HSEsol run on Ge1 Sc1 Se3 (#36) finished: density of states within about 0.2 eV of the Fermi level = 0.189 states/eV per atom
PBEsol run on Mo4Cr3 (I4/mmm), Sb substituting for Cr (8-fold site), 1 in 15 (remark: doubtful) finished: substitution energy = 1.1 eV
MACE-MPA-0+D3(BJ) (machine-learned potential) run on Cu3 O4 Ti1 (#10), neutral missing copper atom (v_Cu) (site 1 of 3), 32 atoms per supercell, pure elements as reference finished: formation energy = 0.9 eV
WC run on Bi2 Ca1 Pd4 (#136), (100)-oriented surface, film thickness 12.0 Å (remark: doubtful: it includes the strain energy of another functional's geometry) finished: surface energy = 0.9 J/m²
HSE06 run on Al2 In4 P5 Sb1 (#1), neutral missing indium atom (v_In) (site 3 of 4), supercell size: 48 atoms finished: calculated widest gap near the Fermi level = 1.293 eV, calculated gap between filled and empty levels = 0.000 eV
PBEsol run on Cs1 Pd2 Rb3 Se4 (#8) finished: mean electronic relative permittivity = 6.520, long-wavelength refractive index (mean over directions) = 2.554
HSE06 run on Ge1 Sc1 Te3 (#11), two-dimensional (2D) nanosheet, 2-layer finished: calculated band gap = 0.0 eV
r2SCAN run on Au1 Mg4 Zn3 (#166) finished: lattice constant a = 4.612 Å, lattice constant c = 22.56 Å
TASK run on K1 Na2 P1 (#59), (100)-oriented surface, film thickness 9.8 Å finished: electron affinity = 1.0 eV
r²SCAN+rVV10+SOC run on ordered Cd0.5Zn0.5S (#31), (110)-oriented surface, film thickness 13.7 Å (remark: doubtful: it includes the strain energy of another functional's geometry) finished: surface energy = 0.5 J/m²
LDA run on Sr4Mg2BiP3 (Cm) (remark: doubtful: it includes the strain energy of another functional's geometry) finished: formation energy = -1.1 eV per atom
revTPSS run on Pb4CdS5 (Immm), (100) surface, 8.2 Å film (remark: doubtful: it includes the strain energy of another functional's geometry) finished: surface energy = 0.4 J/m²
r²SCAN+SOC run on Ag5 Al3 (#12), (100)-oriented surface, film thickness 13.9 Å (remark: doubtful: it includes the strain energy of another functional's geometry) finished: surface energy = 0.9 J/m²
PBEsol run on Al3 Ba1 Pd2 (#63), gold replacing palladium (Au_Pd), 1 of 8 replaced finished: density of states within about 0.4 eV of the Fermi level = 0.421 states/eV per atom
HSE06 run on Al1 Ga2 Rh4 Y1 (#166), neutral missing rhodium atom (v_Rh) (11-fold site), supercell size: 32 atoms finished: density of states within about 0.4 eV of the Fermi level = 0.227 states/eV per atom
TASK run on gadolinium trifluoride (GdF3) (#62) finished: net magnetic moment = 1.8 μB per atom [experiment: saturation moment per atom = 1.75 μB (powder, 2 K, VSM magnetometry)]
PBEsol+DMFT run on Co1 Ge2 Ru1 Y1 (#119) finished: largest lasting moment of a d shell in the paramagnet = 0.102 μB, largest instantaneous moment of a d shell = 1.443 μB, mass enhancement of the quasiparticles = 1.174
SevenNet-0 (machine-learned potential) run on Ta5Mo4Fe (P4/mmm), neutral Ta-on-Fe antisite, 40-atom cell, from the pure elements finished: formation energy = 0.8 eV
PBEsol run on In1 Pd14 Sb1 (#123) finished: density of states within about 0.4 eV of the Fermi level = 1.103 states/eV per atom
BLYP run on Si2CN4 (Aea2), Pt substituting for Si, 12.5% Pt finished: calculated gap between filled and empty levels = 0.492 eV
LDA run on Rh3 Ti2 Y1 (#123) finished: density of states within about 0.2 eV of the Fermi level = 0.745 states/eV per atom
r2SCAN run on Ba2 P1 Pd6 Sn1 (#166), neutral tin antisite on the palladium site (Sn_Pd), supercell size: 30 atoms finished: mean outward shift of the defect site's first shell of neighbours = 0.382 Å, largest shift of a host atom = 0.445 Å
PBEsol run on Au3 Sn1 Sr2 Zn4 (#115), neutral missing gold atom (v_Au) (4-fold site), 30 atoms per supercell, pure elements as reference finished: formation energy = 1.2 eV
PBEsol run on Pt3 Ti2 Zn2 (#166), (10-11)-oriented surface, film thickness 11.2 Å finished: density of states within about 0.2 eV of the Fermi level = 0.598 states/eV per atom